LDA (VWN)+U run on trigonal Zr2TiVS8 (P-3m1), at 4 GPa finished: largest spin moment on one atom = 1.200 μB
MACE-MPA-0 (machine-learned potential) run on orthorhombic AlNb3 (Immm) finished: volume = 17.7 Å³/atom
DFT-PBEsol run on cubic Ca2CoWO6 (Fm-3m) (remark: doubtful: the cell isn't fully relaxed) finished: volume = 11.7 Å³/atom; vs expt.: Ca2CoWO6 (P21/c): volume 11.67 Å³/atom (diffraction)
MS-PBEl run on trigonal VWS3Se (P3m1), at 4 GPa finished: net moment = 0.15 μB/atom
r2SCAN+D3(BJ) run on monoclinic C2H6Se6 (P2_1/c), uniaxially strained by -0.5% along [010] finished: volume = 18.6 Å³/atom
hybrid DFT (HSE06) run on tetragonal RuIrNi2Cu8 (I4/mmm) finished: calculated band gap = 0.00 eV
mTASK run on orthorhombic PbHg3S2Se2 (Pmm2), chemically ordered, Amm2 finished: calculated band gap = 1.09 eV
DFT-PBEsol run on NaLi2Ba3SbBi2 (Ima2) finished: mean electron mass = 0.27 m_e